Computed values

PBEsol run on BePb4SSe4 in R3m finished: hole mass (harmonic mean over directions) = 0.524 m_e
PBEsol run on CeIN in P4/nmm finished: calculated smallest direct gap = 1.155 eV
PET-OMAD-S (machine-learned potential) run on SiW in P4/nmm, +2% uniaxial strain along [100] finished: volume = 14.0 Å³/atom
rVV10 run on Sb2TeZn in R3m finished: shear modulus (Hill average) = 16.46 GPa, Young's modulus (Hill average) = 42.38 GPa, elastic constant C11 = 65.24 GPa, elastic constant C12 = 27.10 GPa, elastic constant C13 = 18.86 GPa, elastic constant C33 = 45.48 GPa
r2SCAN+D3(BJ)-ATM run on MgS3Se3Zn5 in P3m1 finished: mean electronic relative permittivity = 5.510, long-wavelength refractive index (mean over directions) = 2.347, birefringence (extraordinary less ordinary index) = -0.014
LAK run on RuP4 in C2221 finished: energy of formation = -0.41 eV/atom
r2SCAN run on Mg2AsP7 in P1, +2% biaxial strain in the (001) plane, other dimensions held finished: lowest optical phonon at the zone centre (negative if imaginary) = 92.92 cm⁻¹
r2SCAN run on Ga2O3 in P63/mmc finished: calculated smallest direct gap = 2.851 eV; vs expt.: Ga2O3 (β, C2/m): smallest direct gap 4.9 eV (ARPES)
SevenNet-0 (machine-learned potential) run on La2N in P4/mmm finished: energy of formation = -0.89 eV/atom
r2SCAN run on CuHg2GaTeS3 in P1 finished: calculated band gap = 0.22 eV
MS-B86bl run on AsLaRu2Si in I4mm, +0.5% biaxial strain in the (001) plane finished: density of states within about 0.2 eV of the Fermi level = 0.418 states/eV per atom, energy relative to the unstrained cell = 0.703 meV/atom, mean in-plane stress, positive in tension = 1.499 GPa
PBEsol run on Ca2La2Ag2SeS5 in Cm finished: lowest optical phonon at the zone centre (negative if imaginary) = 33.04 cm⁻¹
PBEsol+D3(BJ) run on InPS4 in I-4 finished: calculated smallest direct gap = 2.433 eV; vs expt.: band gap 3.44 eV
r2SCAN+rVV10+SOC run on BaN8OSi6 in Imm2, -3.6% biaxial strain in the (001) plane finished: volume = 11.2 Å³/atom
HSE06 run on Ga2Al3As5 in I-4m2 finished: calculated smallest direct gap = 1.990 eV
HSE06 run on BeGe2MgP4 in I-4, +1% biaxial strain in the (110) plane finished: lowest optical phonon at the zone centre (negative if imaginary) = 126.9 cm⁻¹
PBEsol run on Ca2MgSe3 in P-3m1 finished: calculated band gap = 2.04 eV
HSE12s run on Mg2Pd3Y in P4/mmm finished: calculated band gap = 0.00 eV
PBEsol run on Na2O3Pd in C2/m finished: shear modulus (Hill average) = 57.35 GPa, Young's modulus (Hill average) = 144.6 GPa, Poisson's ratio (Hill average) = 0.261, longitudinal speed of sound in a polycrystal = 5.942 km/s, transverse speed of sound in a polycrystal = 3.379 km/s
r2SCAN run on Au6CdAg in Cmmm finished: lowest optical phonon at the zone centre (negative if imaginary) = 51.30 cm⁻¹
HLE16 run on Cs3FO4Se in P-43m finished: calculated band gap = 5.25 eV
LDA run on GeS8Si3 in I-42m finished: calculated band gap = 1.05 eV
PBEsol run on F5HfIn in Imm2 finished: calculated band gap = 3.68 eV
B3LYP+SOC run on Cl6Na2SnSr in R3 finished: volume = 29.9 Å³/atom